Simulation summary

- CuAgNiCo (space group Pmm2): MS-B86bl magnetic moment 0.6 μ_B/atom
- Sb₄Se₄I₃Cl (space group Cm): MACE-MPA-0+D3(BJ) (machine-learned potential) cell volume per atom 31 A^3/atom
- AgLi₃Br₂ (space group I4/mmm): r2SCAN meta-GGA theoretical Eg (direct) 0.378 eV
- Ge₄SSeTe₂ (space group R3m), at 6 GPa: GGA-PBEsol theoretical bandgap 0.0 eV
- Al₅Ti₃ (space group Fmm2): HSEsol theoretical bandgap 0.0 eV
- In₃AlP₂AsSb (space group P1), +1% axial strain in the [010] direction: HSE06 hybrid DFT lattice parameter along the a axis 5.987 Å, b 6.072 Å, unit cell dimension c 7.298 Å, density 4.832 g/cm³, mean NN distance 2.500 Å, d_min(As–first shell) 2.495 Å
- Ti6P (space group P-31m): GGA-PBEsol cell volume per atom 17 A^3/atom
- PbCoRuO₆ (space group P312): HSE06 hybrid DFT (remark: doubtful) E_f -0.9 eV/atom
- PdNiMnO₆ (space group P312): SCAN+rVV10 magnetic moment 0.3 μ_B/atom
- SiGe (space group Amm2), sheared by +3% between the [100] and [001] axes: GFN1-xTB (tight binding) (remark: doubtful: the gap is so narrow that the bands may be crossed or inverted) theoretical Eg (direct) 0.338 eV
- PtV (space group Cmmm): GGA-PBEsol cell volume per atom 14 A^3/atom; vs expt.: PtV (P4/mmm): volume 14.08 Å³/atom (diffraction)
- cubic double perovskite strontium aluminum niobate, (110) plane strained biaxially by +1%: DFT-LDA cell volume per atom 12 A^3/atom